DFT-r2SCAN run on PbGeC2 in P-4m2, -1% [110] uniaxial strain finished: energy relative to the unstrained structure = 0.835 meV/atom, applied uniaxial stress (σ > 0 for tension) = -1.700 GPa
SevenNet-l3i5 (machine-learned potential) run on TaNbCr4 in F-43m, (001)-plane biaxial strain: +2% finished: volume per atom = 14.2 Å^3/atom
rVV10 run on DySnPBr in R3m finished: formation energy = -1.17 eV/atom
GLLB-SC run on MoWS4 in P-6m2, (0001)-plane biaxial strain: -0.8% finished: calculated bandgap = 1.45 eV [measured: unstrained MoWS4 (alloy, P63/mmc): band gap = 1.4 eV (photoluminescence at ambient conditions)]
optB88-vdW run on PdNiGeSi in P2_1/m finished: density of states within about 0.2 eV of the Fermi energy = 0.361 states/eV per atom
DFT-r2SCAN run on Eu6AgIn in P-6m2 (remark: doubtful: it includes the strain energy of another functional's geometry) finished: formation energy = -0.22 eV/atom
PET-OMAD-S+D3(BJ) (machine-learned potential) run on NaSrIn3P4 in P-43m, (001)-plane biaxial strain: +3% finished: volume per atom = 27.0 Å^3/atom
DFT (LDA) run on Cs2CdSe2O6 in R-3m, (10-10)-plane biaxial strain: -1.5% finished: reciprocal of the direction-averaged inverse hole effective mass = 1.629 mₑ, energy relative to the unstrained structure = 2.563 meV/atom, avg. in-plane stress (+ = tension) = -1.427 GPa
RPBE run on HfN in F-43m finished: formation energy = -1.51 eV/atom [measured: HfN (Fm-3m): formation enthalpy = -374 kJ/mol (298 K)]
DFT-PBEsol run on Ca2LaRuO6 in R-3 (remark: not the ground state; without LO-TO splitting) finished: highest-frequency Γ mode without LO–TO splitting = 695 cm^-1
DFT-PBE run on C in R-3 finished: crystallographic density Dx = 3.544 g/cm³, ⟨dNN⟩ = 1.495 Å, unit-cell edge length a = 6.350 Å, unit-cell edge length c = 3.868 Å, min. NN distance for C = 1.480 Å [measured: C (phase not stated): density = 2.25 g/cm³]
DFT-PBEsol run on NiAs-type SnCu in P6_3/mmc, +0.75% [0001] uniaxial strain (remark: doubtful) finished: energy relative to the unstrained structure = 0.749 meV/atom
DFT-PBEsol run on Ta5NbC6 in Pmmm, -1.5% biaxial strain in the (001) plane finished: volume per atom = 10.7 Å^3/atom
DFT-r2SCAN run on YNbO4 in P-4m2, P = 5 GPa finished: unit-cell edge length a = 3.547 Å, unit-cell edge length c = 5.324 Å, crystallographic density Dx = 6.093 g/cm³, ⟨dNN⟩ = 2.089 Å, shortest Nb–neighbor distance in the first coordination shell = 2.015 Å, first-shell Nb bond distance (max.) = 2.015 Å [measured: YNbO4 (C2/c) at ambient pressure: density = 5.52 g/cm³]
DFT-PBEsol run on LaCo2Ge2 in I4/mmm finished: ρλ product along [001] = 8.804 10⁻¹⁶ Ω m²
GFN1-xTB (tight binding) run on VTiCN in P4/mmm finished: elastic stiffness constant C44 = 118.7 GPa, Poisson's ratio νH in the Hill approximation = 0.292, longitudinal wave speed cL in a polycrystal = 8.114 km/s, aggregate shear-wave velocity VS = 4.397 km/s, Debye characteristic temperature from elastic data = 707.7 K
LAK run on HfZr2Ti2N5 in R3m, +1.5% biaxial strain in the (0001) plane finished: density of states within about 0.2 eV of the Fermi energy = 0.375 states/eV per atom
DFT-PBE run on Sn2SSe in Pmm2, -2% biaxial strain in the (001) plane finished: energy relative to the unstrained structure = 6.784 meV/atom, avg. in-plane stress (+ = tension) = -2.006 GPa
r2SCAN+rVV10 run on Fe3CoB4 in Pm finished: density of states within about 0.2 eV of the Fermi energy = 0.577 states/eV per atom, spin polarization around the Fermi energy = -28.36 %, highest spin moment of any atom = 2.084 Bohr magnetons
revPBE run on HfMoN2F2 in P-4m2, lattice parameters set to HfZrN2F2 values finished: magnetic moment per atom = 0.33 Bohr magnetons per atom
DFT-PBEsol run on BaSe3 in P-42_1m, (001)-plane biaxial strain: +2.25% finished: volume per atom = 27.7 Å^3/atom [measured: unstrained BaSe3 (P-421m): volume = 28.15 Å³/atom (diffraction)]
DFT-PBEsol run on Sr2Hg4CdIn in R-3m, +0.8% [1-100] uniaxial strain finished: density of states within about 0.2 eV of the Fermi energy = 0.436 states/eV per atom, energy relative to the unstrained structure = 0.161 meV/atom, applied uniaxial stress (σ > 0 for tension) = 0.272 GPa
DFT-PBEsol run on AlInGa2S6 in R3, (0001)-plane biaxial strain: -1.2% finished: unit-cell edge length a = 6.150 Å, unit-cell edge length c = 16.95 Å, crystallographic density Dx = 4.249 g/cm³, ⟨dNN⟩ = 2.397 Å, shortest In–neighbor distance in the first coordination shell = 2.507 Å, first-shell In bond distance (max.) = 2.677 Å
DFT-r2SCAN run on Al2TaNbS8 in C2 (remark: doubtful) finished: reciprocal of the direction-averaged inverse hole effective mass = 1.115 mₑ
MACE-MPA-0 (machine-learned potential) run on zinc-blende ZnS, +4.5% [110]/[001] shear strain (remark: without LO-TO splitting) finished: highest-frequency Γ mode without LO–TO splitting = 258 cm^-1 [measured: unstrained ZnS (F-43m): highest zone-centre phonon = 278 cm⁻¹ (at 16 K, by Raman scattering)]
PET-OMat-S (machine-learned potential) run on Pb2CGe in P3m1 finished: elastic stiffness constant C44 = 17.26 GPa, Poisson's ratio νH in the Hill approximation = 0.363, longitudinal wave speed cL in a polycrystal = 2.841 km/s, aggregate shear-wave velocity VS = 1.318 km/s, Debye characteristic temperature from elastic data = 148.9 K
DFT-r2SCAN run on Ti2CSn MAX phase, +1.5% [11-20]/[1-100] shear strain (remark: doubtful: the k-mesh, or the interpolation on it, may be too coarse) finished: density of states within about 0.2 eV of the Fermi energy = 0.443 states/eV per atom
DFT-r2SCAN run on Ca2H3PO6 in P-62m finished: mean high-frequency relative permittivity = 2.982, n_avg (long-wavelength limit, mean over directions) = 1.727
PET-MAD-S 1.6 (machine-learned potential) run on wurtzite ZnSe in P63mc, +1% biaxial strain in the (0001) plane (remark: without LO-TO splitting) finished: highest-frequency Γ mode without LO–TO splitting = 207 cm^-1 [measured: unstrained ZnSe (zinc blende, F-43m): highest zone-centre phonon = 205 cm⁻¹ (powder, 300 K, Raman scattering)]
GW (G0W0 from PBE) run on Al2O3 in R-3 finished: calculated lowest direct bandgap = 8.345 eV [measured: Al2O3 (α (sapphire), R-3c): band gap = 8.8 eV]
PET-OMat-S+D3(BJ) (machine-learned potential) run on orthorhombic perovskite NaMgF3, (001)-plane biaxial strain: +2.25% finished: energy relative to the unstrained structure = 5.119 meV/atom, avg. in-plane stress (+ = tension) = 3.073 GPa
PET-MAD-S 1.6 (machine-learned potential) run on CdSnF6 in R-3 (remark: doubtful: it relaxed to a cell whose proportions differ from the given one's by over 8%) finished: volume per atom = 14.9 Å^3/atom [measured: volume = 15.06 Å³/atom (diffraction)]